Calculated properties

| Formula | Symmetry | System | Functional | Remark | Result | experiment |
|---|---|---|---|---|---|---|
| Zr₂CoNiBi₂ | #115 | - | DFT-LDA | - | density of states within about 0.2 eV of the Fermi level 0.513 states/eV per atom | - |
| YAB (YAl₃B₄O₁₂) | - | at p = 8 GPa | HLE17 | - | calculated band gap 6.3 eV | YAl3B4O12 (R32) at ambient pressure: optical gap 7.5 eV (ultraviolet transmission cutoff) |
| PdNi₆Au₂In₃ | #156 | - | GGA-PBEsol | - | formation energy 0.0 eV per atom | - |
| TaPtSi | #62 | - | WC | doubtful: it includes the strain energy of another functional's geometry | formation energy -0.7 eV per atom | - |
| carbon disulphide | #136 | - | MACE-MPA-0+D3(BJ) (machine-learned potential) | doubtful: it relaxed to a cell whose proportions differ from the given one's by over 8% | formation energy 0.2 eV per atom | - |
| Lu₂NO | #166 | - | r²SCAN | - | density of states within about 0.4 eV of the Fermi level 0.218 states/eV per atom | - |
| WC-type niobium mononitride | - | shear strain of +1.5% between the [11̄00] and [0001] directions | DFT-LDA | - | calculated band gap 0.0 eV | unstrained NbN (δ, cubic, Fm-3m): band gap 0 eV (a metal, no gap) |
| Sb₂Se₂Te | #160 | - | rev-vdW-DF2 | doubtful | hole mass (harmonic mean over directions) 0.162 m_e | - |
| Ti2VMo2 | R-3m | - | vdW-DF3-opt2 | doubtful: it includes the strain energy of another functional's geometry | formation energy -0.1 eV per atom | - |
| PbGeTeO₆ | #188 | - | MN15-L | - | calculated band gap 3.1 eV | - |
| LaPtPb₂Si | #107 | - | rev-vdW-DF2 | - | elastic constant C33 84.85 GPa; elastic constant C44 14.17 GPa; Poisson's ratio (Hill average) 0.397; longitudinal speed of sound in a polycrystal 2.947 km/s; transverse speed of sound in a polycrystal 1.219 km/s; elastic Debye temperature 139.5 K | - |
| Ac₂SeTeF₂ | #164 | - | r²SCAN | - | calculated band gap 1.9 eV | - |
| CoFe₂Ni₉ | #123 | lattice fixed to that of CoPd₂Ni₉ | GGA-PBEsol | - | mean distance to the nearest neighbour 2.503 Å; mean distance from the Fe site to its 12 nearest neighbours 2.510 Å | - |
| Na₃Mn₂BiO₆ | #5 | (001) plane strained biaxially by +2.25%, remaining dimensions unchanged | r²SCAN | - | magnetic moment 0.0 μB per atom | - |
| CaMgPH | #166 | (0001) in-plane biaxial strain of +1% | DD-PBE0 | - | calculated smallest direct gap 3.196 eV | - |
| MnPt₃ | #123 | (001) in-plane biaxial strain of +1.6% | PBEsol+DMFT | - | calculated band gap 0.0 eV | - |